With DFT-r2SCAN, we obtain for half-Heusler HfNiSn [F-43m] (-4.5% uniaxial strain along [111]) an average volume per atom of 18 Å^3/atom. In experiments on unstrained HfNiSn (F-43m), the volume is 18.76 Å³/atom (diffraction).

With MACE-MPA-0 (machine-learned potential), we obtain for rutile manganese(II) fluoride [P4₂/mnm, tetragonal] (+3.6% biaxial (001) strain at constant perpendicular cell length) (remark: not the ground state) a strain-induced change in total energy of 16.20 meV atom⁻¹ and a direction-averaged in-plane stress σ_ip (positive for tension) of 4.838 GPa.